| Compound | Space group | Case | lab value | Theory | Result |
|---|---|---|---|---|---|
| O$_{6}$Pb$_{2}$SnZr | P4mm, tetragonal | -2.4% uniaxial strain along [001] | - | DFT (PBEsol) | a-axis lattice constant 5.832 Å; length of lattice vector c 4.087 Å; ρ 8.605 g/cm^3; average distance from each atom to its closest neighbor 2.135 Å; d$_{min}$(Zr–first shell) 1.974 Å; longest center-to-vertex distance in the Zr coordination polyhedron 2.113 Å |
| diplatinum silicide | P$\bar{6}$2m, hexagonal | +1.2% biaxial strain in the (0001) plane | unstrained Pt2Si (Fe2P type, P-62m): a = 6.44, c = 3.573 Å; unstrained Pt2Si (β, Fe2P type, P-62m): density = 16.271 g/cm³ (X-ray density) | DFT (PBEsol) | a-axis lattice constant 6.569 Å; length of lattice vector c 3.476 Å; ρ 16.04 g/cm^3; average distance from each atom to its closest neighbor 2.431 Å; d$_{min}$(Pt–first shell) 2.383 Å; longest center-to-vertex distance in the Pt coordination polyhedron 2.834 Å |
| FeGa$_{2}$Ge$_{2}$Mo | P$\bar{4}$m2, tetragonal | - | - | DFT (LDA) | a-axis lattice constant 3.973 Å; length of lattice vector c 5.766 Å; ρ 7.962 g/cm^3; average distance from each atom to its closest neighbor 2.492 Å; d$_{min}$(Fe–first shell) 2.549 Å; longest center-to-vertex distance in the Fe coordination polyhedron 2.810 Å |
| Cd$_{3}$Se$_{2}$Te$_{2}$Zn | Cmm2, orthorhombic | - | - | DFT (LDA) | a-axis lattice constant 8.628 Å; unit-cell parameter b 8.691 Å; length of lattice vector c 6.098 Å; ρ 5.924 g/cm^3; average distance from each atom to its closest neighbor 2.558 Å; d$_{min}$(Cd–first shell) 2.629 Å |
| cesium thallium trichloride | Fm$\bar{3}$m, cubic | -2% uniaxial strain along [111] | - | DFT (r2SCAN) | a-axis lattice constant 11.16 Å; ρ 4.239 g/cm^3; average distance from each atom to its closest neighbor 2.894 Å; d$_{min}$(Cl–first shell) 2.606 Å; longest center-to-vertex distance in the Cl coordination polyhedron 2.606 Å; average Poisson strain 0.852 % |
| Dy$_{6}$Eu$_{4}$Si$_{17}$ | Imm2, orthorhombic | - | - | PBE+U | a-axis lattice constant 8.393 Å; unit-cell parameter b 19.62 Å; length of lattice vector c 6.919 Å |
| HfO$_{8}$TiZr$_{2}$ | P$\bar{4}$2m, tetragonal | - | - | DFT (PBEsol) | a-axis lattice constant 5.036 Å; length of lattice vector c 5.051 Å; ρ 6.957 g/cm^3; average distance from each atom to its closest neighbor 1.992 Å; longest center-to-vertex distance in the Zr coordination polyhedron 2.323 Å |
| defect chalcopyrite zinc selenogallate | - | - | a = 5.496, c = 10.99 Å (defect chalcopyrite, 298 K, structure assignment uncertain), density = 5.21 g/cm³ (defect chalcopyrite, structure uncertain) | DFT (PBEsol) | a-axis lattice constant 5.505 Å; length of lattice vector c 10.87 Å; ρ 5.252 g/cm^3; average distance from each atom to its closest neighbor 2.427 Å |
| Ba2HgB2O6 | R-3m | at 5 GPa | - | DFT (PBE) | a-axis lattice constant 5.467 Å; length of lattice vector c 17.57 Å; ρ 6.496 g/cm^3; average distance from each atom to its closest neighbor 1.729 Å; d$_{min}$(Ba–first shell) 2.777 Å; longest center-to-vertex distance in the Ba coordination polyhedron 3.193 Å |
| paraelectric lithium metaniobate | R$\bar{3}$c, rhombohedral | +1.5% biaxial strain in the (11-20) plane | unstrained LiNbO3 (R-3c): a = 5.138, c = 13.499 Å (diffraction); unstrained LiNbO3 (trigonal 3m, R3c): density = 4.64 g/cm³ (single crystal) | DFT (PBE) | a-axis lattice constant 5.272 Å; length of lattice vector c 14.00 Å; ρ 4.424 g/cm^3; average distance from each atom to its closest neighbor 1.996 Å; d$_{min}$(Nb–first shell) 1.996 Å; longest center-to-vertex distance in the Nb coordination polyhedron 2.015 Å |
| AuO$_{2}$Sb | R$\bar{3}$m, rhombohedral | - | - | DFT (PBEsol) | a-axis lattice constant 3.612 Å; length of lattice vector c 18.25 Å; ρ 8.476 g/cm^3; average distance from each atom to its closest neighbor 2.090 Å |
| Sb2Te3 | Pnma | +2.4% uniaxial strain along [001] | unstrained Sb2Te3 (R-3m): density = 6.57 g/cm³ | PBE+D3(BJ) | a-axis lattice constant 12.34 Å; unit-cell parameter b 4.192 Å; length of lattice vector c 12.31 Å; ρ 6.534 g/cm^3; average distance from each atom to its closest neighbor 2.906 Å; d$_{min}$(Te–first shell) 2.850 Å |
| Ba$_{3}$O$_{5}$Ti | I4/mcm, tetragonal | at 4 GPa | - | DFT (PBE) | a-axis lattice constant 7.269 Å; length of lattice vector c 11.85 Å; ρ 5.728 g/cm^3; average distance from each atom to its closest neighbor 2.223 Å; d$_{min}$(Ba–first shell) 2.640 Å; longest center-to-vertex distance in the Ba coordination polyhedron 3.014 Å |
| As$_{2}$Ca$_{2}$OSr$_{2}$ | Cmm2, orthorhombic | -2% biaxial strain in the (100) plane | - | DFT (r2SCAN) | a-axis lattice constant 6.718 Å; unit-cell parameter b 15.59 Å; length of lattice vector c 6.548 Å; ρ 4.080 g/cm^3; average distance from each atom to its closest neighbor 2.614 Å; d$_{min}$(Sr–first shell) 2.411 Å |
| Co$_{6}$Ge$_{2}$MgSi$_{4}$ | P3m1, trigonal | -2% biaxial strain in the (0001) plane | - | DFT (PBEsol) | a-axis lattice constant 4.798 Å; length of lattice vector c 7.532 Å; ρ 7.027 g/cm^3; average distance from each atom to its closest neighbor 2.352 Å; d$_{min}$(Ge–first shell) 2.363 Å; longest center-to-vertex distance in the Ge coordination polyhedron 2.558 Å |
| GeHfO$_{8}$TiZr | I$\bar{4}$, tetragonal | +1% biaxial strain in the (001) plane | - | DFT (PBE) | a-axis lattice constant 4.995 Å; length of lattice vector c 10.49 Å; ρ 6.577 g/cm^3; average distance from each atom to its closest neighbor 1.891 Å; d$_{min}$(Hf–first shell) 2.133 Å; longest center-to-vertex distance in the Hf coordination polyhedron 2.297 Å |